DFT results

TiSnSe4 (space group P-3m1), Nb substituting for Ti, under +1% of biaxial strain in the (0001) plane, 1 in 4; PBE+D3(BJ); lattice constant a 3.717 Å; unit-cell parameter c 11.83 Å; average bond length at the dopant site (6 nearest neighbors) 2.628 Å; ΔV/V (per-atom volumes) 0.635 %
In5PAs4 (space group Cm), neutral In vacancy (site 2 of 5), 30-atom cell; r²SCAN (remark: doubtful: the moment doesn't fit the electron count, so bands are partly filled on this k-mesh); total spin magnetic moment of the cell 1.222 μ_B; maximum local spin moment 0.175 μ_B
VBiP$_{2}$Br$_{2}$ (space group Pm); DFT-LDA; maximum local spin moment 0.000 μ_B
(001)-oriented PtBaSi surface (space group P2$_{1}$3), 9.9 Å film; GGA-PBE; density of electronic states g(E) within roughly 0.2 eV on either side of the Fermi level 0.505 states/eV per atom
ordered In$_{0.5}$Ga$_{0.5}$As$_{0.5}$Sb$_{0.5}$ (space group Pmm2), As$_{i}^{×}$ center, 32-atom cell; GGA-PBEsol (remark: doubtful); total spin magnetic moment of the cell 0.479 μ_B; maximum local spin moment 0.061 μ_B
(001)-oriented Ta$_{2}$CoO$_{6}$ surface (space group P4$_{2}$/mnm), 18.0 Å film; HSE; calculated energy gap 3.74 eV [lab value: bulk Ta2CoO6 (trirutile, P42/mnm): band gap = 3.22 eV (powder, UV-Vis diffuse reflectance)]
ordered Ta$_{0.5}$Nb$_{0.5}$N (space group P$\bar{6}$m2), Hf$_{Ta}$ center, 1 in 9; r²SCAN (remark: doubtful); substitutional energy -0.97 eV
(010)-oriented AuRbI$_{3}$ surface (space group C2/m), 11.8 Å film; r²SCAN; mean nearest-neighbor separation 2.851 Å; vertical distance between the film's topmost and bottommost nuclei 11.70 Å; minimum distance between any two atoms 2.577 Å
(010)-oriented BiSeI surface (space group Pnma), 4.2 Å film; HSE; calculated minimum direct energy gap 2.703 eV [lab value: BiSeI (Pnma): smallest direct gap = 1.39 eV (film, room-temperature photoluminescence peak)]
ordered Si$_{0.5}$Ge$_{2.5}$N$_{4}$ (space group Pm), V$_{N}^{×}$ center (site 7 of 8), 28-atom cell; GGA-PBEsol; calculated largest energy gap near the Fermi level 1.070 eV; calculated E$_{LUMO}$ − E$_{HOMO}$ 0.000 eV
fluorite-type LuH$_{2}$, V$_{Lu}^{×}$ center, 24-atom cell, Lu-rich; GGA-PBEsol; E$_{f}$ 3.71 eV
(11$\bar{2}$0)-oriented anti-CdCl2-type Cs$_{2}$O surface (space group R$\bar{3}$m), 8.3 Å film; GGA-PBE; IP 2.09 eV
YScN2 (space group P4/mmm); SevenNet-0+D3(BJ) (machine-learned potential); Hill shear modulus 102.2 GPa; Hill-averaged Young's modulus 261.2 GPa; elastic stiffness c11 330.6 GPa; elastic stiffness c12 136.2 GPa; elastic stiffness c13 124.3 GPa; elastic stiffness c33 336.6 GPa
(001)-oriented AlPO$_{4}$ surface (space group P2$_{1}$), 4.5 Å film; HSE; calculated minimum direct energy gap 7.401 eV
W2MoS3Se3 (space group Cm); rev-vdW-DF2; calculated energy gap 0.97 eV
α-Cr, H$_{i}^{×}$ center, 32-atom cell, from the pure elements; optB86b-vdW (remark: doubtful: it includes the strain energy of another functional's geometry); E$_{f}$ 0.67 eV